First-principles data

Calculations on GaAl2P2As (Imm2) with DFT (PBE) yield a theoretical maximum gap around the Fermi energy of 1.450 eV and a theoretical ε(lowest unoccupied) − ε(highest occupied) of 1.450 eV.

Calculations on Zn6S2Se3Te (P3m1) with mBJ yield a theoretical maximum gap around the Fermi energy of 1.648 eV and a theoretical ε(lowest unoccupied) − ε(highest occupied) of 1.648 eV.

With HSE06 hybrid DFT, we obtain for a phosphorus-for-selenium substitution (next to 3 Cd and 1 Zn) in CdZnSe2 (P3m1) (1 in 18) (remark: doubtful: the k-mesh, or the interpolation on it, may be too coarse) a theoretical maximum gap around the Fermi energy of 1.120 eV. In experiments on undoped CdZnSe2 (alloy, F-43m), the band gap is 2.1 eV (experimental value quoted from Adachi's 2009 compilation).

Calculations on a neutral indium self-interstitial in In4N3P (P-43m) (32-atom cell) with r2SCAN+D4 yield a theoretical maximum gap around the Fermi energy of 0.854 eV and a theoretical ε(lowest unoccupied) − ε(highest occupied) of 0.000 eV.